We ran r2SCAN0 on orthorhombic CaCl2 [Pnnm] and found that its calculated smallest valence-to-conduction band separation at the same k-point is 8.14 eV. In experiments on it, the band gap is 10.5 eV (single crystal, XPS and quantum yield).
We ran PBE on the barium vanadium oxide BaV6O11 [P6_3/mmc, hexagonal] and found that its net magnetization is 0.56 Bohr magnetons per atom.
When Cs2AgInCl6 double perovskite [Fm-3m] is calculated with r2SCAN, the calculated bandgap is 1.60 eV.
When cubic calcium fluoride is calculated with vdW-DF-cx, the formation energy from the elements is -4.04 eV atom⁻¹. Experimentally, CaF2 (Fm-3m) has a formation enthalpy of -1228 kJ/mol (fluorite, 298.15 K).
We ran r2SCAN with spin-orbit coupling on boron subphosphide [R-3m, rhombohedral] (single point on the r2SCAN geometry) and found that its calculated bandgap is 2.67 eV. When it is measured, the band gap is 3.35 eV.
When sinoite (disilicon dinitride oxide) is calculated with BEEF-vdW, the calculated smallest valence-to-conduction band separation at the same k-point is 5.10 eV.
We ran PBE on perovskite lanthanum rhodate and found that its calculated bandgap is 0.54 eV. In the lab, LaRhO3 (Pnma) shows a band gap of 1.35 eV.
We ran revPBE on Zr2Co intermetallic [I4/mcm, tetragonal] and found that its formation energy from the elements is -0.26 eV atom⁻¹. Experiment gives Zr2Co (I4/mcm) a formation enthalpy of -79.19 kJ/mol (298 K, direct synthesis calorimetry).